DFT results

compound & symmetry & case & method & remark & result & measured \\
\hline
HfFeNiSi$_2$ & Cccm & - & SevenNet-l3i5 (machine-learned potential) & without LO-TO splitting & highest zone-center phonon 486 cm-1 & - \\
Ba$_2$In$_3$GaO$_8$ & P3 & - & SG4 & - & electron effective mass 0.29 m_e & - \\
Sc3InGaN5 & Imm2 & - & MACE-MPA-0 (machine-learned potential) & - & formation energy -1.09 eV/atom & - \\
La$_3$In$_4$Ge$_2$ & C2/m & - & HSE06 & without LO-TO splitting & highest zone-center phonon 197 cm-1 & - \\
eriochalcite (H$_4$CuO$_2$Cl$_2$) & - & under 2.5 GPa & r²SCAN+D3(BJ) & - & magnetic moment 0.11 μB/atom & - \\
Ta$_2$NiSi$_3$ & Fmmm & - & vdW-DF2 & - & volume 15.3 Å³/atom & - \\
CuInS2 & Fdd2 & I-4 order & r²SCAN & - & lattice constant a 7.807 Å; lattice constant b 7.808 Å; lattice constant c 11.13 Å; density 4.748 g/cm³; mean distance to the nearest neighbour 2.355 Å & CuInS2 (chalcopyrite, I-42d): density = 4.75 g/cm³ \\
CsSbF$_4$ & C2 & - & PBEsol & - & volume 21.6 Å³/atom & CsSbF4 (Pbam): volume = 20.03 Å³/atom (diffraction) \\
Sc$_2$Se$_2$Te & Immm & - & HSE06 & - & computed smallest direct gap 2.105 eV; hole mass (harmonic mean over directions) 0.250 m_e & - \\
Pb$_3$CdSe$_4$ & I4/mmm & - & r²SCAN & doubtful: the gap is so narrow that the bands may be inverted & hole mass (harmonic mean over directions) 0.118 m_e & - \\
Ta$_4$IrCu$_3$ & Pmmm & +0.75% axial strain in the [010] direction & r²SCAN & - & volume 15.1 Å³/atom & - \\
BaCaAl4O8 & Pm & -0.75% biaxial strain in the (100) plane & HSE12 & - & computed smallest direct gap 6.687 eV; median energy of the optical transitions 14.51 eV & - \\
Hf3BN2 & Immm & - & r²SCAN & - & formation energy -1.64 eV/atom & - \\
CrTi$_2$HfN$_4$ & R3m & - & MACE-MPA-0 (machine-learned potential) & - & elastic constant C44 146.6 GPa; Poisson's ratio (Hill average) 0.279; longitudinal speed of sound in a polycrystal 7.221 km/s; transverse speed of sound in a polycrystal 3.996 km/s; elastic Debye temperature 618.0 K & - \\
Ba$_4$Au$_2$SbP & P2/m & - & PET-OMat-S+D3(BJ) (machine-learned potential) & - & formation energy -0.79 eV/atom & - \\
LaCoAl6 & P4/mmm & - & HSE03 & without LO-TO splitting & highest zone-center phonon 421 cm-1 & - \\